Calculated properties

Within r²SCAN+D3(BJ)-ATM, Be2CdTe4Zn in P3m1, no. 156 is found to have a total (electronic + ionic) dielectric constant of 9.2. Within r2SCAN meta-GGA, GaLiSSe in I212121, no. 24 (under biaxial strain of +1.5% in the (001) plane, other dimensions fixed) is found to have a total (electronic + ionic) dielectric constant of 7.9. Cd2S4Si in I-42m, no. 121 was studied in r2SCAN meta-GGA, where its total (electronic + ionic) dielectric constant equals 8.6. Within r2SCAN meta-GGA, Cl5NbRb2Se in I4mm, no. 107 (under 2 GPa) is found to have a total (electronic + ionic) dielectric constant of 7.1. GaLuNb2O8 in Cm, no. 8 was studied in DFT (PBEsol), where its total (electronic + ionic) dielectric constant equals 20.3. Within PBEsol+D3(BJ), pyrite-type MgO2 is found to have a total (electronic + ionic) dielectric constant of 6.4. Within SG4, CaMg2Se3 in Immm, no. 71 is found to have a total (electronic + ionic) dielectric constant of 17.6. AlInN2 in P-4m2, no. 115 (ε_[100] = +3%, uniaxial) was studied in r²SCAN+D3(BJ), where its total (electronic + ionic) dielectric constant equals 10.2. Within DFT (PBEsol), delafossite AlCuO2 in R-3m, no. 166 (under biaxial strain of +3% in the (10-10) plane, other dimensions fixed) is found to have a total (electronic + ionic) dielectric constant of 10.0. In experiments on unstrained AlCuO2 (R-3m), the static permittivity is 5.5 (single crystal, along c, polarized infrared reflectance). Cu2InScSe3S in P1 was studied in r2SCAN meta-GGA (remark: doubtful), where its total (electronic + ionic) dielectric constant equals 11.3. Zn4SeTe3 in Amm2 was studied in DFT (PBEsol) (remark: doubtful), where its total (electronic + ionic) dielectric constant equals 11.6. Al2Cd2Se6Zn in P1, no. 1 was studied in DFT (PBEsol), where its total (electronic + ionic) dielectric constant equals 9.8. Within r2SCAN meta-GGA, AlBaGaSe4 in Ama2, no. 40 (ε_[001] = -3%, uniaxial) is found to have a total (electronic + ionic) dielectric constant of 8.7. Ba2CaO6W in C2/m, no. 12 (ε_[001] = +1%, uniaxial) was studied in r2SCAN meta-GGA, where its total (electronic + ionic) dielectric constant equals 26.1. GeHf2Mg2O8 in C2, no. 5 was studied in r2SCAN meta-GGA, where its total (electronic + ionic) dielectric constant equals 14.6. BeCd2Se4Zn in R3m, no. 160 was studied in DFT (PBEsol) (remark: doubtful), where its total (electronic + ionic) dielectric constant equals 10.7. C4Si3Zr in P-4m2, no. 115 was studied in DFT (PBEsol) (remark: doubtful), where its total (electronic + ionic) dielectric constant equals 15.6. Within r²SCAN+D3(BJ)-ATM, CaO6SiTe in P-6c2, no. 188 (ε_[0001] = +4.5%, uniaxial) is found to have a total (electronic + ionic) dielectric constant of 9.2. BeO in P42/mnm was studied in r²SCAN+D3(BJ)-ATM, where its total (electronic + ionic) dielectric constant equals 6.7. Experimentally, BeO (P63mc) has a static permittivity of 6.4 (ceramic, 298 K). Within DFT (PBEsol), NaLuS2 in R-3m is found to have a total (electronic + ionic) dielectric constant of 13.3. Cd3S3SeZn in R3m, no. 160 was studied in DFT (PBEsol) (remark: doubtful), where its total (electronic + ionic) dielectric constant equals 10.1. MgB2GeO6 in R-3 (+4.5% biaxial strain in the (11-20) plane) was studied in r2SCAN meta-GGA, where its total (electronic + ionic) dielectric constant equals 10.1. AlO4V in F-43m, no. 216 was studied in BLYP+U, where its total (electronic + ionic) dielectric constant equals 4.6. Within r2SCAN meta-GGA, MgGa2Se2Te2 in C2 (+2% biaxial strain in the (100) plane, other dimensions held) is found to have a total (electronic + ionic) dielectric constant of 9.7. Within DFT (PBEsol), beta-Y2Si2O7 in C2/m (+1% biaxial strain in the (001) plane) is found to have a total (electronic + ionic) dielectric constant of 9.3. ferroelectric LiTaO3 in R3c (+0.8% biaxial strain in the (10-10) plane) was studied in r2SCAN meta-GGA, where its total (electronic + ionic) dielectric constant equals 37.7. When unstrained LiTaO3 (trigonal, R3c) is measured, the static permittivity is 43 (single crystal). Within r2SCAN meta-GGA, HKRb2Te in P4/mmm, no. 123 (ε_[100] = +2%, uniaxial) is found to have a total (electronic + ionic) dielectric constant of 12.8. KAgO2 in C2/c (+1% biaxial strain in the (001) plane) was studied in r²SCAN+D4, where its total (electronic + ionic) dielectric constant equals 6.2. Within DFT (PBEsol), AlGaO8Sb2 in P2, no. 3 (under biaxial strain of +1% in the (001) plane, other dimensions fixed) is found to have a total (electronic + ionic) dielectric constant of 13.2. MgZn7S8 in P3m1 was studied in DFT (PBEsol), where its total (electronic + ionic) dielectric constant equals 8.6. AgBO2 in Cc, no. 9 was studied in r2SCAN meta-GGA, where its total (electronic + ionic) dielectric constant equals 5.8. Cs2P2Si in Ibam, no. 72 was studied in r2SCAN meta-GGA, where its total (electronic + ionic) dielectric constant equals 9.4.